Crystal  Space group  Case  Theory  Remark  Result  experiment
tetragonal Pt₈Zr  No. 139  -  PBEsol  -  calculated VBM–CBM gap 0.0 eV  -
orthorhombic MnCo₃Fe₄  No. 47  in the unit cell of Fe₄Pt₃Mn  r2SCAN  -  net magnetic moment μ 2.7 μB per atom  -
orthorhombic Cd₃Be₂SSe₄  No. 44  -  HSE06  -  calculated VBM–CBM gap 2.4 eV  -
C13H11Br2N2Sb  Cm  +1% biaxial strain in the (001) plane  DD-r²SCANH  -  calculated VBM–CBM gap 4.2 eV  -
hexagonal Ni₇Fe₂  No. 189  (101̄0) in-plane biaxial strain of +1.2%  r2SCAN  -  mean density of states in a window of roughly ±0.2 eV centred on EF 0.829 states/eV per atom; spin polarization near EF -66.16 %; largest on-site spin moment 2.994 μB; E_strain 3.235 meV per atom; mean in-plane stress (negative in compression) 4.109 GPa  -
hexagonal CrC₂  No. 191  -  OFR2  not the ground state  mean density of states in a window of roughly ±0.2 eV centred on EF 0.365 states/eV per atom; average Fermi velocity 4.032 10⁵ m/s; spin polarization near EF -4.75 %; largest on-site spin moment 2.246 μB  -
hexagonal KLuS₂ (potassium lutetium sulfide)  No. 194  -  HSE03  -  volume per atom 25 Å3/atom  KLuS2 (R-3m): volume = 24.61 Å³/atom (301 K, diffraction)
orthorhombic SnO₂ (stannic oxide)  No. 61  -  rigid-ion Morse (force field)  -  volume per atom 12 Å3/atom  SnO2 (P42/mnm): volume = 11.97 Å³/atom (diffraction)
orthorhombic In₂NiYb  No. 63  -  HSEsol  -  mean density of states in a window of roughly ±0.2 eV centred on EF 0.369 states/eV per atom  -
rhombohedral NaNCO  No. 160  (0001) in-plane biaxial strain of -2.4%  TASK  -  harmonic mean of the directional hole effective masses 2.299 m_0  -
C16Co2F24Se8  P-1  -  r²SCAN+rVV10  -  volume per atom 15 Å3/atom  -
Al2GaP2As  Immm  at 10 GPa  PBEsol  -  volume per atom 16 Å3/atom  -
hexagonal Mg₆FeGe₂  No. 189  (112̄0) in-plane biaxial strain of -1.5%  HSE06  -  net magnetic moment μ 0.3 μB per atom  -
orthorhombic WAs  No. 62  -  PBEsol  doubtful: two programs disagree under PBEsol  k (589 nm) 2.785  -
SnSiO4  F-43m  -  HSE06  -  lowest ω_opt(Γ) (< 0 if imaginary) -111.3 cm⁻¹  -
tetragonal CO₂ (carbon dioxide)  No. 136  -  AFQMC  -  cohesive energy Ec 5.697 eV per atom  -
orthorhombic SnGeSi₈  No. 44  -  PBEsol  doubtful: the gap is so narrow that the bands may be crossed or inverted  calculated lowest direct band-gap energy E_dir 0.137 eV  -
Zr3TiO8  I-42m  -0.8% biaxial strain in the (001) plane  rigid-ion Morse (force field)  -  volume per atom 11 Å3/atom  -
tetragonal Ru₂MnAs  No. 123  120° magnetic spiral  rVV10  -  mean density of states in a window of roughly ±0.4 eV centred on EF 0.810 states/eV per atom; largest on-site spin moment 3.109 μB  -
cubic SnIn₂  No. 225  -  HSE06  -  calculated VBM–CBM gap 0.0 eV  -
tetragonal TaScBa₂O₆  No. 123  -  PBEsol  -  volume per atom 14 Å3/atom  -
WNi3  Pmmn  -  HSE03  -  B0 270 GPa  -
rhombohedral Cu₂IrBa  No. 166  -  PBEsol  -  volume per atom 21 Å3/atom  -
Nb3Co2RuSi3  P3m1  -  r2SCAN  -  volume per atom 16 Å3/atom  -